YNi5Ga7 intermetallic in #44
functional: r2SCAN
bulk elastic modulus: 137 GPa

Ti3TlC in Pm-3m
functional: r2SCAN
bulk elastic modulus: 155 GPa

V5SiC2 in #63
functional: r2SCAN
bulk elastic modulus: 231 GPa

MnSn intermetallic in #191
functional: r2SCAN
bulk elastic modulus: 63 GPa

calcium molybdenum oxide Ca2MoO5 in #5
functional: r2SCAN
bulk elastic modulus: 80 GPa

Janus SnSeS
functional: r2SCAN+rVV10
bulk elastic modulus: 34 GPa

niobium chromium nitride Nb3Cr3N in #227
functional: r2SCAN
bulk elastic modulus: 214 GPa

YFe2Ga intermetallic in #51
functional: r2SCAN
bulk elastic modulus: 89 GPa

CdCu2GeSe3S in #8
functional: r2SCAN+rVV10
bulk elastic modulus: 70 GPa

sodium octahydrotriborate in #31
functional: r2SCAN+rVV10
bulk elastic modulus: 19 GPa

bismuth molybdenum oxide Bi6MoO12 in #148
functional: r2SCAN
bulk elastic modulus: 69 GPa

rock-salt SrSe in Fm-3m
functional: r2SCAN
bulk elastic modulus: 45 GPa
expt.: bulk modulus = 45 GPa

copper vanadium fluoride CuVF6 in #2
functional: r2SCAN+U
bulk elastic modulus: 29 GPa

wurtzite-kesterite copper zinc silicon sulfide
functional: r2SCAN
bulk elastic modulus: 86 GPa

strontium vanadium oxide SrV3O9 in #20
functional: r2SCAN+U
bulk elastic modulus: 29 GPa

hafnium vanadium oxide HfV2O6 in #136
functional: r2SCAN+U
bulk elastic modulus: 243 GPa

titanium monosulfide in #194
functional: PBEsol
bulk elastic modulus: 155 GPa

copper cadmium indium sulfide CuCd2InS4 in #121
functional: r2SCAN
bulk elastic modulus: 66 GPa

wolframite-type magnesium tungstate in #13
functional: r2SCAN+U
bulk elastic modulus: 150 GPa
expt.: bulk modulus = 144 GPa (single crystal, high-pressure single-crystal diffraction of Macavei and Schulz)

CaPb2Sb2 in R-3m
functional: r2SCAN
bulk elastic modulus: 30 GPa

Zn(OH)2 in P212121
functional: r2SCAN+rVV10
bulk elastic modulus: 50 GPa

ThBN in Cmcm
functional: r2SCAN
bulk elastic modulus: 197 GPa

Hg3In2Te6 in C2
functional: r2SCAN
bulk elastic modulus: 28 GPa

Ba(BrO3)2·H2O in #15
functional: r2SCAN
bulk elastic modulus: 35 GPa